| formula | space group | experiment | method | volume [Å³/atom] |
|---|---|---|---|---|
| TiRh | P4/mmm | volume = 14.60 Å³/atom (diffraction) | vdW-DF2 | 15.9 |
| bismuth oxyiodate | Pca2₁, orthorhombic | volume = 14.96 Å³/atom (296 K, diffraction) | MS2 | 14.8 |